According to MACE-MPA-0 (machine-learned potential), SrSc2NbO6 in R32 has a frequency of the lowest Γ-point optical mode (negative values denote imaginary frequencies) of -262.0 cm⁻¹.
At the PBEsol level, Y4GaN5 in R-3m shows a volumetric mass density of 6.185 g/cm³, a mean nearest-neighbour distance of 2.356 Å, a cell parameter a of 3.379 Å, a cell length c of 40.36 Å and a ⟨d⟩ from the Y site to its 6 NNs of 2.399 Å.
According to GW (G0W0 from PBE), 2H-SnS2 in P-3m1 ([11-20]–[1-100] shear strain: +1.5%) has a computed lowest direct bandgap of 2.587 eV. Experiment gives unstrained SnS2 (CdI2 type (C6), P-3m1) a smallest direct gap of 2.88 eV (direct transition, optical absorption).
According to PBE, 1T-PtTe2 has a density of states N(E) averaged over approximately EF ± 0.2 eV of 0.421 states/eV per atom and an average vF of 5.962 10⁵ m/s.
At the LDA level, Ga3N2As in Imm2 shows an atomic volume of 14.2 Å3/atom.
At the PET-OMAD-S (machine-learned potential) level, BaTe2 in I4/mcm ((001) biaxial strain, ε = -1%) (remark: without LO-TO splitting) shows a highest Γ-point phonon frequency of 171 cm⁻¹.
At the PBEsol level, MgCePd in P-62m shows a cell parameter a of 7.487 Å, a cell length c of 4.037 Å, a volumetric mass density of 6.885 g/cm³ and a mean nearest-neighbour distance of 2.855 Å. In the lab, it shows a = 7.673, c = 4.104 Å (diffraction).
According to r²SCANh, CuGaSSe in Cc has a computed band gap of 1.62 eV. Experimentally, CuGaSSe (I-42d) has an optical gap of 1.92 eV (absorption).
At the MACE-MPA-0 (machine-learned potential) level, Sc4YN5 in R-3m shows an E_form of -1.88 eV/atom.
According to r²SCAN, Cs2SnGeBr6 in P4/m ((100) biaxial strain, ε = +2.4%) has a computed band gap of 0.50 eV. Measurements on unstrained Cs2SnGeBr6 (alloy, Pm-3m) find a band gap of 1.9 eV (diffuse reflectance).
At the PBE level, PX-phase PbTiO3 (ε_[001] = -1%, uniaxial) shows a cell parameter a of 12.76 Å, a cell length c of 3.756 Å, a volumetric mass density of 6.587 g/cm³, a mean nearest-neighbour distance of 1.926 Å, a d_min(Ti–first shell) of 1.777 Å and a d_max from Ti to its first coordination shell of 1.949 Å. Experimentally, unstrained PbTiO3 (P4mm) has a density of 7.9 g/cm³ (single crystal). Experimentally, unstrained PbTiO3 (I4/m) has a = 12.385, c = 3.82 Å (293 K, diffraction).
At the PBEsol level, PbCaZrSnO6 in F-43m (remark: doubtful) shows a ⟨d⟩ from the Zr site to its 6 NNs of 2.051 Å.